CaZn2NSb (Pmmm), at 4.5 GPa by SevenNet-0 (machine-learned potential) (remark: doubtful: it relaxed to a cell whose proportions differ from the given one's by over 8%) -> volume per atom 17 Å3/atom
Mo3Ru6Co (P3m1), -0.75% biaxial strain in the (0001) plane by PET-OMat-S (machine-learned potential) -> volume per atom 14 Å3/atom
Ge3Si7 (Imm2) by PET-OMAD-S (machine-learned potential) -> B_0 81 GPa
Fe7Ru (Im-3m) by MACE-MPA-0 (machine-learned potential) -> longitudinal wave velocity of the polycrystalline aggregate 6.115 km/s, transverse wave speed c_T in a polycrystalline solid 3.202 km/s, Debye temperature Θ_D from the average sound velocity 462.6 K
BiGaSe2Te, sheet, on the lattice of BiSbSe2Te by PBE -> calculated energy gap 0.0 eV
K2NiF6 (Fm-3m) by HSEsol -> calculated energy gap 4.1 eV
Lu2FeAl3 (R-3m) by PBE -> volume per atom 18 Å3/atom
RuPdAl2 (P4/mmm) by SevenNet-0 (machine-learned potential) (remark: without LO-TO splitting) -> highest optical phonon frequency at Γ 362 1/cm
Li2Mn3RhO8 (R-3m) by PBE+U -> largest local magnetic moment (spin contribution) 3.570 μB
tetragonal perovskite PbTiO3 by PBEsol (remark: without LO-TO splitting) -> highest optical phonon frequency at Γ 652 1/cm [experiment: highest zone-centre phonon = 626.8 cm⁻¹ (tetragonal perovskite, ceramic, 300 K, unpolarised Raman)]
AlPS4 (P-42c), +3% biaxial strain in the (001) plane, other dimensions held by rev-vdW-DF2 (remark: without LO-TO splitting) -> highest optical phonon frequency at Γ 551 1/cm
HgPbSe2 (P3m1) by r²SCAN (remark: without LO-TO splitting) -> highest optical phonon frequency at Γ 167 1/cm
PbSnSe2 (R-3m) by PBEsol (remark: without LO-TO splitting) -> highest optical phonon frequency at Γ 142 1/cm
GeSi6 (R3m), +2% biaxial strain in the (0001) plane, other dimensions held by LDA -> reciprocal of the direction-averaged inverse hole effective mass 0.197 mₑ, strain energy per atom 11.40 meV/atom, mean biaxial stress (tension positive) 4.311 GPa
Na2CrO2F (P-3m1) by PBE+U -> calculated k-mesh bandgap (can be wider than the actual bandgap, values under 0.1 eV given as 0) 3.12 eV
InGa2AlP4 (Pm), -2% uniaxial strain along [001] by LDA (remark: doubtful) -> CBM effective mass 0.17 mₑ
WV3C4 (P-3m1) by PET-MAD-S 1.6 (machine-learned potential) -> single-crystal elastic constant C44 206.3 GPa
Nb6PtAl (P-4m2) by PET-OMat-S (machine-learned potential) -> single-crystal elastic constant C44 52.39 GPa
Mo3CrN4 (P-3m1), +0.8% uniaxial strain along [1-100] by r²SCAN -> volume per atom 10 Å3/atom
HfO2 (P42/nmc) by HSE06@PBE -> calculated energy gap 6.4 eV [experiment: HfO2 (phase not stated): band gap = 5.8 eV (approximate value)]
Hg2SeTe (P-4m2), -4.5% uniaxial strain along [001] by MACE-MPA-0 (machine-learned potential) -> volume per atom 34 Å3/atom
B2CS (R3m) by PET-MAD-S 1.6 (machine-learned potential) -> Hill-averaged shear modulus G_H 167.1 GPa, Young's modulus (Voigt–Reuss–Hill average) 379.9 GPa, single-crystal elastic constant C11 537.5 GPa, single-crystal elastic constant C12 82.88 GPa, single-crystal elastic constant C13 60.31 GPa, single-crystal elastic constant C33 223.4 GPa
LiCaAlF6 (P312) by PBEsol -> cell length a 4.997 Å, c-axis lattice parameter 4.826 Å, volumetric mass density 2.992 g/cc, mean NN distance 1.888 Å [experiment: LiCaAlF6 (colquiriite, P-31c): density = 2.94 g/cm³ (measured specific gravity)]
W6PtCu (Pm-3) by PBEsol -> volume per atom 15 Å3/atom